| Formula | Space group | Case | Functional | Remark | Result | measured |
|---|---|---|---|---|---|---|
| ordered Mg₀.₅Cd₀.₅SiAs₂ | P222₁, #17 | - | r2SCAN+rVV10 | - | frequency of the softest optical mode at the Brillouin-zone center 45 cm⁻¹; highest Γ-point phonon frequency including LO–TO splitting 422 cm⁻¹ | - |
| Zr₂TaCN₂ | I4/mmm, #139 | - | PBEsol, fully quasi-harmonic | - | average linear CTE at room temperature from full quasi-harmonic PBEsol calculations 6.5 ppm/°C | - |
| Al3BS6 | P1 | - | DFT-LDA | - | TD-DFT optical penetration depth δ_p at λ = 30.4 nm 289.6 nm; TD-DFT optical penetration depth δ_p at λ = 58.4 nm 20.5 nm; TDDFT reflectance at 30.4 nm 0.25 %; TDDFT reflectance at 58.4 nm 9.2 %; 1/e absorption depth at 30.4 nm normalised to that at 58.4 nm 14.1 | - |
| Ti₂NH | P3m1, #156 | - | r²SCAN | - | 300 K resistivity of 8-nm-wide square nanowires calculated with the r²SCAN functional 36.3 μΩ·cm | - |
| CdZn3Ti2O8 | C2 | - | r²SCAN | - | density 5.47 g/cm³; formation energy with respect to competing phases 80 meV per atom; atomisation energy per atom 4.93 eV atom⁻¹ | - |
| RaSrMg₂S₄ | Cm, #8 | - | r2SCAN+rVV10 | - | calculated E_g^dir 3.15 eV | - |
| NaYTiO4 | P-421m | - | r²SCAN | - | density 4.25 g/cm³; formation energy with respect to competing phases 16 meV per atom; atomisation energy per atom 6.30 eV atom⁻¹ | - |
| CdAlBO4 | I-4 | - | r²SCAN | - | calculated E_g^dir 4.12 eV | - |
| K2MgGeCl6 | Fm-3m | - | r2SCAN+rVV10 | - | heat of formation -1.8 eV atom⁻¹ | - |
| CuZn2GaS4 | P-42m | - | r²SCAN | - | heat of formation -0.8 eV atom⁻¹ | - |
| Zr₂AsPo₂ | R3̄m, #166 | - | r²SCAN | - | electrical resistivity at 300 K 55 μΩ·cm | - |
| KCuZnS2 | I-4m2 | - | HSE | - | calculated E_g^dir 2.59 eV | - |
| NdScNi₄ | F4̄3m, #216 | - | r²SCAN | 4f moments left out | total magnetic moment per atom 0.0 Bohr magnetons per atom | - |
| LaCoIn5 | P4/mmm | - | GGA-PBE | - | heat of formation -0.3 eV atom⁻¹ | - |
| Li₂CuTaO₄ | P2/c, #13 | element: O | r²SCAN | - | average screening-induced shift of the oxygen 1s level 1.55 eV | - |
| rhombohedral sodium hexafluoroarsenate | - | gap: own, wavelength: 589, thickness: 500 | r2SCAN with independent particles and r2SCAN's gap, at 589 nm | - | sub-direct-gap refractive index n(589 nm) 1.41; birefringence Δn at 589 nm for a photon energy below the direct gap 0.000 | - |
| Zn(IO₃)₂ (zinc iodate) | P2₁, #4 | - | r²SCAN | - | max. k_t² 39.9 %; piezoelectric charge coefficient d_33 along the direction of its maximum 43.8 pC/N; piezoelectric coefficient e_33 along the direction of its maximum 1.32 C m⁻²; highest e31,f of a substrate-clamped film 0.36 C m⁻²; g_33,max 435.8 mV m/N; max. harvester FoM e31,f²/ε 1.3 GPa | - |
| YbMg(CO₃)₂ | R3̄, #148 | compare: mixture | DFT-LDA | - | LDA equilibrium volume 10.21 Å^3/atom; energy of formation ΔE_f (DFT-LDA) -2.414 eV atom⁻¹ | - |
| LiCl (lithium chloride) | Pm3̄m, #221 | - | r2SCAN+rVV10 | without LO-TO splitting | highest phonon wavenumber at q = 0 (without LO–TO splitting) -139 cm⁻¹ | LiCl (Fm-3m): highest zone-centre phonon = 201 cm⁻¹ (film, far-infrared transmission) |
| Rb₂KTlCl₄ | R3̄m, #166 | - | r2SCAN+rVV10 | - | total magnetic moment per atom 0.0 Bohr magnetons per atom | - |
| ZrO₂ (zirconium dioxide) | P4₂/nmc, #137 | temperature: 300, grain: 20 | Boltzmann equation in r2SCAN | - | Tr(κ_L)/3 at room temperature from DFT (r2SCAN) and the Boltzmann transport equation 5.53 W/m-K; lattice thermal conductivity κ_L at room temperature with 20 nm grains (r2SCAN) 4.0 W/m-K | thermal conductivity = 3 W/(m K) (tetragonal, ceramic, yttria-stabilised (Y-TZP)) |
| Ti₂N₂Se | Immm, #71 | - | r2SCAN+rVV10 | - | average volume per atom 15 Å^3/atom | - |
| Pd₂MnIn | Fm3̄m, #225 | - | r²SCAN | - | heat of formation -0.6 eV atom⁻¹ | - |
| Pd3Ti2Te4 | Cm | - | GGA-PBEsol | - | total magnetic moment per atom 0.0 Bohr magnetons per atom | - |